MgTi3Pt4 (R-3m, #166)
functional: LDA
remark: doubtful: it includes the strain energy of another functional's geometry
enthalpy of formation: -0.8 eV/atom

USn3 (P4/mmm, #123)
functional: r2SCAN
average volume per atom: 25 Å³/atom
measured: USn3 (Pm-3m): volume = 24.75 Å³/atom (diffraction)

Sb4S3Se2Te (P3m1, #156), uniaxially strained by +0.75% along [1-100]
functional: MACE-MPA-0+D3(BJ) (machine-learned potential)
average volume per atom: 26 Å³/atom

ZrWNbC3 (P3m1, #156)
functional: MACE-MPA-0 (machine-learned potential)
arithmetic mean of the Voigt and Reuss shear moduli: 164.3 GPa
Young's modulus E in the Hill approximation: 423.4 GPa
elastic constant C11: 525.2 GPa
elastic constant C12: 198.1 GPa
elastic constant C13: 258.1 GPa
elastic constant C33: 534.0 GPa

Ba3PtPd8 (R-3m, #166)
functional: PBEsol
elastic constant C33: 174.4 GPa
elastic constant C44: 39.57 GPa
isotropic Poisson ratio (VRH): 0.351
polycrystalline longitudinal elastic wave velocity v_l: 3.892 km/s
S-wave velocity of the polycrystalline material: 1.864 km/s
Debye temperature from elastic wave velocities: 231.4 K

Pb4Sn3S2Te5 (Cm, #8)
functional: MACE-MPA-0 (machine-learned potential)
average volume per atom: 32 Å³/atom

Ca3CoNb2O9 (P-3m1, #164)
functional: r2SCAN
average volume per atom: 12 Å³/atom

Y3GaO6 (Cmc21, #36)
functional: r2SCAN
conduction-band effective mass: 0.48 m_0

La2Ag2AlInGa4 (Pmm2, #25)
functional: r2SCAN+rVV10+SOC
DOS near E_F (about ±0.2 eV): 0.270 states/eV per atom

AgGaSe2O8 (C2/m), +3.6% uniaxial strain along [001]
functional: MACE-MPA-0 (machine-learned potential)
strain energy E_s: 2.135 meV atom⁻¹
stress along the uniaxial loading direction (positive for tension): 1.247 GPa

3R-LaCuO2, +1.6% biaxial strain in (10-10), no Poisson relaxation
functional: PBEsol+D3(BJ)-ATM
strain energy E_s: 7.316 meV atom⁻¹
direction-averaged in-plane stress σ_ip (positive for tension): 4.091 GPa

YFe2Ge2 (I4/mmm)
functional: r2SCAN+rVV10
average volume per atom: 17 Å³/atom

Mg2Pb3S3Se2 (Imm2, #44), under an applied pressure of 2 GPa
functional: HSE06
lattice constant a: 3.979 Å
length of lattice vector b: 5.788 Å
lattice parameter c: 20.41 Å
calculated density: 6.532 g/cm^3
average nearest-neighbor distance ⟨d_NN⟩: 2.731 Å
minimum distance from Se to its nearest neighbors: 2.835 Å

Fe3Al2Si (P-3m1, #164), +2% (0001) biaxial strain
functional: PBEsol
remark: doubtful
strain energy E_s: 12.63 meV atom⁻¹

magnesium hexafluorogermanate (P-31c, #163)
functional: HSE06
computed lowest direct bandgap: 8.523 eV
median optical transition energy: 17.97 eV

Cd3Hg2Zn3S8 (P3m1, #156), uniaxially strained by -1% along [0001]
functional: r2SCAN
lattice constant a: 4.031 Å
lattice parameter c: 26.43 Å
calculated density: 5.318 g/cm^3
average nearest-neighbor distance ⟨d_NN⟩: 2.432 Å
minimum distance from Zn to its nearest neighbors: 2.314 Å
d_max from Zn to its first coordination shell: 2.424 Å

TiMo2SiN2 (P4mm)
functional: HSE06
DOS near E_F (about ±0.2 eV): 0.521 states/eV per atom

SrCaF4 (P4/mmm), -1% biaxial strain in the (001) plane
functional: PBEsol
strain energy E_s: 1.409 meV atom⁻¹
direction-averaged in-plane stress σ_ip (positive for tension): -1.613 GPa

MgZr3C2 (P63/mmc, #194)
functional: HSE06
remark: doubtful: it includes the strain energy of another functional's geometry
enthalpy of formation: -0.8 eV/atom

MgNbCo2 (Fm-3m, #225)
functional: WC
DOS near E_F (about ±0.2 eV): 0.631 states/eV per atom
average Fermi velocity: 2.851 10⁵ m/s
spin polarization near the Fermi level: 59.06 %
largest single-site spin moment (m_max): 0.550 Bohr magnetons

Ca4BiS2Cl (I4/mmm, #139)
functional: LDA
computed lowest direct bandgap: 1.037 eV

CBrAs (R3m, #160)
functional: r2SCAN+D3(BJ)
average volume per atom: 30 Å³/atom

strontium aluminum niobate (P4/mmm, #123), P4/mmm configuration, 33% heteroatomic pairs
functional: HSE06
computed band-gap energy: 1.9 eV

TlMgSbBr6 (P312, #149)
functional: HSE06
computed band-gap energy: 3.4 eV